{"compound": "ThMn2Si2", "space_group": "I4/mmm", "method": "DFT-HSE06", "calculated band gap [eV]": 0.0}
{"compound": "Li2GeO3 (lithium metagermanate)", "space_group": "Cmc21", "experiment": "optical gap = 6.0 eV", "method": "DFT-HSE06", "calculated band gap [eV]": 5.7}
{"compound": "MgWO4 (magnesium tungstate)", "space_group": "P-1", "experiment": "MgWO4 (wolframite, P2/c): band gap = 4.06 eV (direct, optical absorption)", "method": "DFT-r2SCAN", "calculated band gap [eV]": 3.5}
{"compound": "Ba2PI", "space_group": "P-3m1", "method": "DD-r2SCANH with spin-orbit coupling", "calculated band gap [eV]": 2.5}
{"compound": "NaSbP2Se6", "space_group": "P21", "method": "DFT-HSE06", "calculated band gap [eV]": 2.4}
{"compound": "Ba3Ce2O7", "space_group": "Cmc21", "method": "DFT-HSE06", "calculated band gap [eV]": 4.1}
{"compound": "HfSe2 (hafnium diselenide)", "space_group": "R-3m", "experiment": "HfSe2 (P-3m1): band gap = 1.1 eV", "method": "DD-r2SCANH with spin-orbit coupling", "calculated band gap [eV]": 1.1}
{"compound": "Ba2InSbO6", "space_group": "Fm-3m", "method": "DD-r2SCANH with spin-orbit coupling", "calculated band gap [eV]": 3.7}
{"compound": "PtSnSe", "space_group": "Pca21", "method": "DFT-HSE06", "calculated band gap [eV]": 0.7}
{"compound": "Rb(AsF3)(BF4)", "space_group": "P1", "method": "DFT-HSE06", "calculated band gap [eV]": 7.8}
{"compound": "huntite-type YAB", "experiment": "optical gap = 7.5 eV (ultraviolet transmission cutoff)", "method": "DD-r2SCANH with spin-orbit coupling", "calculated band gap [eV]": 9.3}
{"compound": "CuSiSe2Br", "space_group": "Pmn21", "method": "r2SCAN+D4", "calculated band gap [eV]": 0.3}
{"compound": "MgB2H6", "space_group": "R-3", "method": "DFT-r2SCAN", "calculated band gap [eV]": 4.9}
{"compound": "V2O5", "space_group": "P212121", "experiment": "V2O5 (orthorhombic alpha-V2O5, Pmmn): optical gap = 2.47 eV (powder, UV-Vis absorption)", "method": "DFT-r2SCAN", "calculated band gap [eV]": 1.9}
{"compound": "SrGaGeH", "space_group": "P3m1", "method": "DD-r2SCANH with spin-orbit coupling", "calculated band gap [eV]": 1.1}
{"compound": "fluoborite (Mg3(BO3)F3)", "method": "GW (G0W0@r2SCAN)", "calculated band gap [eV]": 9.6}